Computed values

When cubic HfZr<sub>3</sub>Pt<sub>4</sub>Ge<sub>4</sub> in P-43m, No. 215 is calculated with HSEsol (remark: doubtful: it includes the strain energy of another functional's geometry), the mixing enthalpy with respect to F-43m ZrPtGe and F-43m HfPtGe is -0.291 meV/atom. When monoclinic Bi<sub>2</sub>Sb<sub>2</sub>SeTe<sub>5</sub> in Pm, No. 6 is calculated with HSE06@PBE, the computed band gap is 0.63 eV. When orthorhombic HfZrSi<sub>2</sub> in Pmn2<sub>1</sub>, No. 31 is calculated with PBEsol, the lattice parameter a is 3.765 angstrom, the lattice parameter b is 6.887 angstrom, the cell length c is 5.238 angstrom, the crystal density is 7.968 g/cm³, the average nearest-neighbour interatomic distance is 2.578 angstrom and the separation of the closest pair of atoms is 2.454 angstrom. When Nb<sub>Ta</sub><sup>0</sup> in hexagonal TaNb<sub>4</sub>N<sub>5</sub> in P-6m2, No. 187 (40-atom supercell) is calculated with PBEsol, the N(E) within ~0.4 eV of E<sub>F</sub> is 0.117 states/eV per atom. When orthorhombic CaSrZr<sub>2</sub>O<sub>6</sub> in Amm2, No. 38 is calculated with mBJ, the electron effective mass m* is 0.97 m_e. We ran HSE06@PBE on a monoclinic Ga<sub>2</sub>Al<sub>3</sub>Sb<sub>5</sub>(010) slab in Cm, No. 8 (film 6.6 angstroms in thickness) and found that its CBM depth below vacuum is 4.48 eV. When a rhombohedral ZrNbBSi(11-20) slab in R3m, No. 160 (film 3.4 angstroms in thickness) is calculated with PBE, the surface formation energy is 2.08 J/m². When the (110) surface of Ti2CuAl in Pmmm (7.0 Å film) is calculated with PBEsol, the N(E) within ~0.2 eV of E<sub>F</sub> is 1.179 states/eV per atom. When Ru2PAs in Pmc21 is calculated with PBE, the E<sub>f</sub> is -0.39 eV/atom. When a tetragonal Pb<sub>2</sub>SSe(100) slab in P4/nmm, No. 129 (film 6.4 angstroms in thickness) is calculated with LDA, the computed minimum direct band gap is 1.126 eV. Experimentally, bulk PbS0.5Se0.5 (alloy, Fm-3m) has a band gap of 0.33 eV (300 K). When tetragonal Hf<sub>3</sub>ZrO<sub>8</sub> in I-42m, No. 121 is calculated with SevenNet-0 (machine-learned potential), the volume per atom is 11.4 Å^3/atom. When the (100) surface of PtPdSi2 in Pmn21 (5.3 Å film) is calculated with PBE, the N(E) within ~0.2 eV of E<sub>F</sub> is 0.392 states/eV per atom. We ran r2SCAN on an orthorhombic NbWMo(010) slab in Fmm2, No. 42 (film 4.5 angstroms in thickness) and found that its E<sub>vac</sub> − E<sub>F</sub> is 4.54 eV. When a wurtzite mercury telluride(10-10) slab (film 4.0 angstroms in thickness) is calculated with PBEsol, the CBM depth below vacuum is 4.03 eV. Measurements on HgTe (F-43m) find an electron affinity of 5.5 eV. When a sheet of In4Ga2Se5S in Cm (1 layer) is calculated with PBE+D3(BJ), the average nearest-neighbour interatomic distance is 2.551 angstrom, the z<sub>max</sub> − z<sub>min</sub> of the atomic positions is 5.397 angstrom, the lattice parameter a is 3.899 angstrom and the lattice parameter b is 20.27 angstrom. When a 2D form of monoclinic Sb<sub>4</sub>S<sub>3</sub>Se<sub>3</sub> in Pm, No. 6 (2-layer stack) is calculated with HSE06+D3(BJ), the computed minimum direct band gap is 1.656 eV. As measured, Sb4S3Se3 (alloy, Pnma) has a band gap of 1.33 eV (nanostructure, optical absorption). We ran PBEsol on a wurtzite zinc sulfide(10-10) slab in P6<sub>3</sub>mc, No. 186 (film 13.1 angstroms in thickness) and found that its surface formation energy is 0.48 J/m². We ran r2SCAN on V<sub>K</sub><sup>0</sup> in cubic potassium tantalate (40-atom simulation cell, with respect to the elemental phases) and found that its formation energy is 4.93 eV. When V<sub>Al</sub><sup>0</sup> (next to 4 Sb) in monoclinic Ga<sub>2</sub>Al<sub>3</sub>PSb<sub>4</sub> in Cm, No. 8 (30-atom supercell) is calculated with r2SCAN, the average outward relaxation of the first-neighbor shell around the defect is -0.312 angstrom and the largest host-atom relaxation distance is 0.328 angstrom. We ran rev-vdW-DF2 on a 2D form of rhombohedral NiClI in R3m, No. 160 (1-layer-thick film) (remark: doubtful: the gap is so narrow that the bands may be crossed or inverted) and found that its computed band gap is 0.03 eV. We ran PET-OMat-S (machine-learned potential) on Hf<sub>Si</sub><sup>0</sup> (next to 6 Hf and 2 Si) in ZrSi2-type hafnium disilicide (Si-rich environment, 30 atoms per supercell) and found that its formation energy is 2.70 eV. When Ba substituting for Sr (10-fold site) in Sr4As2O in I4/mmm (1 in 20) is calculated with PBEsol, the lattice parameter a is 4.806 angstrom, the cell length c is 16.33 angstrom, the average distance from the dopant site to its 2 nearest neighbors is 3.129 angstrom and the relative change in mean atomic volume is 0.868 %. When alpha-zirconium monosilicide is calculated with PBEsol, the computed band gap is 0.00 eV. Experimentally, ZrSi (Pnma) has a band gap of 0 eV (B27, metallic, no gap). We ran PBE+D3(BJ) on Sb8S6TeSe5 in Pm and found that its E<sub>f</sub> is -0.30 eV/atom. We ran SCAN on ScSbSe2Te in R3m and found that its computed minimum direct band gap is 0.777 eV. When Fe<sub>Co</sub> in orthorhombic NbCoPb in Imm2, No. 44 (12.5% Fe doping, +3% biaxial strain in the (110) plane) is calculated with PBE, the cell spin magnetic moment is 1 Bohr magnetons and the maximum local spin moment is 1.225 Bohr magnetons. When orthorhombic GeSiO<sub>4</sub> in Cmmm, No. 65 is calculated with PBE+D3, the computed max. energy gap near E<sub>F</sub> is 3.202 eV and the computed energy gap between occupied and unoccupied states is 3.202 eV. When Al4As3Sb in Pmm2 is calculated with PBE, the volume per atom is 25.1 Å^3/atom. When K4Ag2AsP in Amm2 is calculated with PBE, the hole conductivity effective mass (directional harmonic mean) is 1.716 m_e, the G<sub>H</sub> is 10.48 GPa, the isotropic Young's modulus in the Voigt–Reuss–Hill (VRH) scheme is 26.95 GPa, the highest Γ-point phonon frequency of the simulation cell is 277.0 1/cm, the mixing enthalpy with respect to Cmcm K<sub>2</sub>AgAs and Cmcm K<sub>2</sub>AgP is 0.833 meV/atom and the Voigt-Reuss-Hill Poisson ratio ν<sub>VRH</sub> is 0.286. We ran PBEsol on hexagonal MgReN<sub>2</sub> in P6<sub>3</sub>/mmc, No. 194 and found that its computed band gap is 0.00 eV. When orthorhombic MgZnSnO<sub>4</sub> in Imma, No. 74 is calculated with MACE-MPA-0 (machine-learned potential), the G<sub>H</sub> is 58.74 GPa, the isotropic Young's modulus in the Voigt–Reuss–Hill (VRH) scheme is 156.0 GPa, the highest Γ-point phonon frequency of the simulation cell is 649.8 1/cm, the mixing enthalpy with respect to Fd-3m Zn<sub>2</sub>SnO<sub>4</sub> and Fd-3m Mg<sub>2</sub>SnO<sub>4</sub> is -5.347 meV/atom, the Voigt-Reuss-Hill Poisson ratio ν<sub>VRH</sub> is 0.328 and the longitudinal sound velocity v<sub>l</sub> (polycrystalline) is 6.469 km/s. We ran PBE on TaVP2 in Imm2 and found that its G<sub>H</sub> is 112.0 GPa and its isotropic Young's modulus in the Voigt–Reuss–Hill (VRH) scheme is 280.3 GPa.